MgScTi4Ni6 (I4/mmm), -2.4% uniaxial strain along [110], other dimensions held
functional: mBEEF
DOS within ~0.4 eV of E_F: 0.901 states/eV per atom

ruthenocene (C10H10Ru), +3% shear, axes [100] and [001]
functional: rVV10
harmonic average of the effective mass of holes over crystal directions: 4.543 m₀
E(ε) − E(0): 0.258 meV per atom
shear stress component: 0.309 GPa

Al2Li2SiS6 (No. 9), lattice fixed to that of Li2Ga2SiS6
functional: r²SCAN
calculated E_gap: 3.4 eV

fcc Ar (Fm-3m)
functional: HSEsol
calculated E_g (direct): 10.15 eV
observed: band gap 14.2 eV (exciton series limit in absorption and reflection)

YTi2N3 (I4/mmm)
functional: PBEsol+DMFT
largest paramagnetic-state d-shell local moment at long times: 0.128 μB
largest unscreened (instantaneous) d-shell local moment: 1.418 μB
mass enhancement factor: 1.215

IrSrBa2S6 (No. 225)
functional: SevenNet-l3i5 (machine-learned potential)
lowest ω_opt(Γ) (< 0 if imaginary): -106.8 cm⁻¹

NiPtFe3Cu (No. 6)
functional: MACE-MPA-0 (machine-learned potential)
volume: 13 Å3/atom

AlIn2As3 (No. 139), lattice fixed to that of In2GaAs3
functional: HSE06
DOS within ~0.2 eV of E_F: 0.431 states/eV per atom

Cu2Pd3Sr (No. 191)
functional: M11-L
DOS within ~0.2 eV of E_F: 0.233 states/eV per atom

CoRhMnSi (No. 216), -1% (001) biaxial strain
functional: LDA
DOS within ~0.2 eV of E_F: 0.443 states/eV per atom
avg. Fermi velocity v_F: 4.075 10⁵ m/s
spin polarisation of the electronic states near the Fermi level: 19.93 %
largest on-site spin moment: 3.125 μB
MCA energy (positive for easy-axis anisotropy): 0.045 meV per atom
uniaxial magnetocrystalline anisotropy constant K_u (positive for easy axis): 0.604 MJ/m³

Au3AlO6 (No. 12), uniaxial strain ∥ [010]: +0.5%
functional: DD-r2SCANH
calculated E_gap: 2.3 eV

SnFe5 (No. 164), -4.5% (0001) biaxial strain
functional: r²SCAN
total magnetic moment per atom: 2.1 μ_B/atom